Computed values

vdW-DF-cx run on Cd1 S1 Se2 Sn2 (No. 156) finished: elastic constant C44 = 36.18 GPa, Poisson's ratio (Hill average) = 0.311, longitudinal speed of sound in a polycrystal = 4.030 km/s, transverse speed of sound in a polycrystal = 2.111 km/s, elastic Debye temperature = 240.9 K
GGA-PBEsol run on Nb2 O6 Pb1 Sn1 (No. 123) finished: density = 7.714 g/cm³, mean distance to the nearest neighbour = 2.179 Å, lattice constant a = 4.031 Å, lattice constant c = 8.050 Å, mean distance from the Nb site to its 6 nearest neighbours = 2.015 Å
GGA-PBE run on Cs2PbGeBr6 (P4/mmm) finished: density = 4.296 g/cm³, mean distance to the nearest neighbour = 3.089 Å, lattice constant a = 5.845 Å, lattice constant c = 11.60 Å, mean distance from the Br site to its 2 nearest neighbours = 2.915 Å
GGA-PBE run on As1 Rb2 V1 (No. 19) finished: formation energy = 0.12 eV per atom
PBE0 run on Ge5 Si3 (No. 215) finished: theoretical smallest direct gap = 1.689 eV
DFT-LDA run on C2 Ge1 Pb3 (No. 156) finished: volume = 20.5 Å³ per atom
SevenNet-0 (machine-learned potential) run on Al1 Cu2 In1 O4 (No. 10) finished: formation energy = -1.58 eV per atom
GGA-PBEsol run on tungsten mononitride (No. 12) finished: volume = 10.7 Å³ per atom; vs measured: WN (P-6m2): volume 10.23 Å³/atom (diffraction)
GGA-PBE run on Al2 Ga1 O6 Sc1 (No. 146) finished: electron effective mass = 0.43 electron masses
GGA-PBE run on T-phase bismuth ferrite finished: largest spin moment on one atom = 3.939 μB; vs measured: BiFeO3 (R3c): ordered moment 3.8 μB (for Fe, approximate)
GGA-PBEsol run on Al1 P2 Sb1 (No. 8) finished: volume = 23.2 Å³ per atom
GGA-PBE run on cubic indium nitride, +1% strain applied along the [111] axis finished: energy relative to the unstrained cell = 0.843 meV/atom, uniaxial stress, positive in tension = 1.951 GPa